| Crystal | Symmetry | Method | Calculated bandgap energy [eV] | measured |
|---|---|---|---|---|
| Sb2C4O5F12 | C2/c, monoclinic | DD-r²SCANH with spin-orbit coupling | 9.76 | - |
| CsSb2S4 | P-1, triclinic | r2SCAN | 1.63 | optical gap = 2.05 eV (at an unstated temperature) |